Calculated properties

RPA gives YAu$_2$ in #139 (using the r²SCAN-relaxed structure) a formation energy of -0.88 eV per atom. When it is measured, the formation enthalpy is -253.8 kJ/mol (high-temperature direct synthesis calorimetry).
PET-OMATPES (a learned potential that was trained on r²SCAN), at its own relaxed structure and not DFT's predicts that Li3N in P6/mmm has a formation energy of -0.47 eV per atom. As measured, it has a formation enthalpy of -164 kJ/mol.
AM05 gives alpha-ThSi2-type LaSi$_2$ a formation energy of -0.74 eV per atom. Experiment gives it a formation enthalpy of -44.4 kcal/mol, or -0.642 eV/atom (298 K).
HSE06, corrected for spin-orbit coupling predicts that 8H hexagonal perovskite LiBa$_4$Ta$_3$O$_{12}$ has a formation energy of -3.06 eV per atom.
PBE0 gives marcasite-type OsP2 in Pnnm a formation energy of -0.71 eV per atom. In experiments on OsP2 (Pnnm), the formation enthalpy is -33 kcal/mol, or -0.477 eV/atom (298 K).
RPBE gives Sm$_4$GaSbS$_9$ in #41 a formation energy of -1.48 eV per atom.
RPA predicts that CdO in #225 (using the r²SCAN-relaxed structure) has a formation energy of -1.26 eV per atom. As measured, it has a formation enthalpy of -258.2 kJ/mol, or -1.338 eV/atom (monteponite).
r²SCAN+rVV10 gives δ-AlO(OH) in #31 a formation energy of -2.53 eV per atom. In the lab, Al2O3(H2O) (phase not stated) shows a formation enthalpy of -479 kcal/mol (298 K).